Q: What does Stillinger-Weber (force field) give for ZnHgTe$_{2}$ (P$\bar{4}$m2, tetragonal)?
A: The highest phonon frequency at q = 0 for the cell used in the calculation is 260.1 1/cm and the alloy formation enthalpy from the F$\bar{4}$3m parent compounds HgTe and ZnTe is 8.040 meV atom⁻¹.

Q: What does rVV10 give for a nanosheet of TaS$_{2}$ (R$\bar{3}$m, rhombohedral) (4 layers)?
A: The computed band-gap energy is 0.00 eV.

Task: estimate the DFT-PBE result for Si-site Ge (GeSi) (site 4 of 8) in WMoSi$_{4}$ (P2, monoclinic) (1 in 24).
Answer: computed electronic gap between occupied and empty levels 0.000 eV

Q: What does MACE-MPA-0 (machine-learned potential) give for Cd$_{2}$Hg$_{2}$MgZnTe$_{6}$ (C2, monoclinic)?
A: The transverse acoustic velocity v$_{T}$ in polycrystalline form is 1.540 km s⁻¹ and the elastic-constant Debye temperature T$_{D}$ is 156.7 K.

Task: estimate the DFT-PBEsol result for the (11$\bar{2}$0) surface plane of ZrWN$_{2}$ (P$\bar{6}$m2, hexagonal) (7.3 Å film).
Answer: density of states N(E) averaged over approximately E$_{F}$ ± 0.2 eV 0.284 states/eV per atom

Q: What does PBE+D3(BJ) give for a nanosheet of SnGeSSe$_{3}$ (Cm, monoclinic) (1 layer)?
A: The avg. NN distance r$_{NN}$ is 2.544 Å, the z$_{max}$ − z$_{min}$ of the atomic positions is 3.118 Å, the lattice parameter a is 3.675 Å and the b-axis lattice constant is 6.362 Å.

Q: What does DFT-PBE give for the (100) surface plane of Hf$_{2}$CSi (Pmn2$_{1}$, orthorhombic) (8.0 Å film)?
A: The work function is 4.01 eV.

Task: estimate the PET-OMAD-S (machine-learned potential) result for SnSi$_{2}$Ge (Fmm2, orthorhombic).
Answer: transverse acoustic velocity v$_{T}$ in polycrystalline form 2.621 km s⁻¹ and elastic-constant Debye temperature T$_{D}$ 297.2 K

Task: estimate the DFT-PBEsol result for the (11$\bar{2}$0) surface plane of InAlN$_{2}$ (P3m1, trigonal) (6.6 Å film).
Answer: VBM depth below vacuum 5.50 eV

Q: What does r2SCAN+D3(BJ) give for a nanosheet of HfPt$_{2}$S$_{6}$ (P$\bar{3}$1m, trigonal) (1 layer)?
A: The electron affinity (EA) is 4.67 eV.

Q: What does DFT (LDA) give for the (11$\bar{2}$0) surface plane of LiBSe$_{2}$ (P3m1, trigonal) (3.5 Å film)?
A: The surface energy per unit area is -0.01 J/m2.

Q: What does DFT (LDA) give for VNbS$_{4}$ (P$\bar{6}$m2, hexagonal)?
A: The density of states N(E) averaged over approximately E$_{F}$ ± 0.4 eV is 0.722 states/eV per atom and the largest local magnetic moment (spin contribution) is 0.000 μ_B.

Q: What does DFT-PBE give for Li$_{3}$Al$_{2}$GaO$_{6}$ (C2/m, monoclinic)?
A: The mean nearest-neighbour (NN) distance of aluminum for a coordination number of 6 is 1.939 Å and the mean nearest-neighbour (NN) distance of gallium for a coordination number of 6 is 2.008 Å.

Q: What does DFT (r2SCAN) give for TiTaSi2 (R-3m)?
A: The lattice parameter a is 3.599 Å and the c-axis length is 17.82 Å.

Task: estimate the rev-vdW-DF2 result for α-MoTe$_{2}$.
Answer: mean atomic volume 25.6 Å³ per atom
As measured, it has a volume of 24.96 Å³/atom (diffraction).

Q: What does MACE-MPA-0 (machine-learned potential) give for CdSnS$_{3}$ (R$\bar{3}$, rhombohedral)?
A: The enthalpy of formation is -0.41 eV/atom.

Task: estimate the DFT-PBEsol result for the (010) surface plane of PtGeO$_{3}$ (Cc, monoclinic) (11.7 Å film).
Answer: electron affinity (EA) 5.46 eV

Task: estimate the DFT (LDA) result for the (11$\bar{2}$0) surface plane of 9R-ZnS (3.7 Å film).
Answer: computed band-gap energy 2.99 eV
Experiment gives bulk ZnS (cubic, F-43m) a band gap of 3.68 eV (298 K).

Q: What does DFT-PBE give for Al-site Fe (FeAl) in AlB$_{2}$ (P6/mmm, hexagonal) (1 in 8)?
A: The density of states N(E) averaged over approximately E$_{F}$ ± 0.4 eV is 0.180 states/eV per atom.

Task: estimate the PET-OMat-S (machine-learned potential) result for FeNiB2 (Amm2).
Answer: enthalpy of formation -0.30 eV/atom

Q: What does DFT (r2SCAN) give for CaGa2 (P63/mmc)?
A: The mean atomic volume is 21.0 Å³ per atom.

Q: What does WC give for SrCuO$_{2}$ (Cmcm, orthorhombic)?
A: The density of states N(E) averaged over approximately E$_{F}$ ± 0.2 eV is 0.174 states/eV per atom.

Q: What does revPBE give for the (010) surface plane of TiMoGe$_{2}$ (P$\bar{6}$m2, hexagonal) (9.1 Å film)?
A: The density of states N(E) averaged over approximately E$_{F}$ ± 0.2 eV is 0.867 states/eV per atom.

Q: What does DFT-PBEsol give for Hf-site Sc (ScHf) in HfZrO$_{4}$ (I$\bar{4}$m2, tetragonal) (1 in 5) (remark: doubtful)?
A: The substitution energy is 3.00 eV.